DFT results

Compound, Space group, System, Method, Remark, Calculated band gap [eV], experiment
trigonal Zn7CdS6Te2, P3m1, "+1.5% biaxial strain in (11-20), no Poisson relaxation", GGA-PBEsol, -, 0.0, -
orthorhombic Ti2CaSrO6, Cmcm, -, HSEsol, -, 3.5, -
trigonal ZnMgO2, P-3m1, -, WC, -, 1.9, "ZnMgO2 (alloy, P63mc): band gap = 4.5 eV (film)"
γ-GaSe, R3m, +1% biaxial strain in the (0001) plane, HSEsol, "doubtful: the step to a band edge, which was taken from another method's bands, may not hold here", 1.2, unstrained GaSe (R3m): band gap = 2.0 eV
orthorhombic ZrSi2O6, C222, -, HSE, -, 6.7, -
HfZrSn2S8, C2/m, +0.5% uniaxial strain along [010], GGA-PBEsol, -, 0.2, -
alpha-GeSe, Pnma, -, SCAN, -, 0.8, band gap = 1.16 eV (orthorhombic)
monoclinic FeNi3, C2/m, "+1% biaxial strain in (001), no Poisson relaxation", revPBE, -, 0.0, -
trigonal ReMo3S6Se2, P3m1, applied [1-100]–[11-20] shear of +4.5%, PBE+D3(BJ), -, 0.0, -
TaTiS2Se2, P3m1, -, LDA, -, 0.0, -
Mo2S3Te, -, "sheet, -1.5% equibiaxial in-plane strain", HSE06@PBE, -, 2.0, -
monoclinic Zn4MgCaAs4, P2/m, "-3.6% biaxial strain in (001), no Poisson relaxation", HSE, -, 0.5, -
tetragonal CaHCl (calcium hydride chloride), P4/nmm, in the SrHCl lattice, GGA-PBE, -, 4.1, -
Tl2LiInCl6, P-3m1, -2% uniaxial strain along [0001], HSE06@PBE, -, 4.8, -
monoclinic Mo2Ta2S5Se3, Pm, applied [100]–[010] shear of +4.5%, PBE+D3(BJ), -, 0.0, -
tetragonal ScTaO4 (scandium tantalate), P-4m2, -, HSE, -, 4.1, -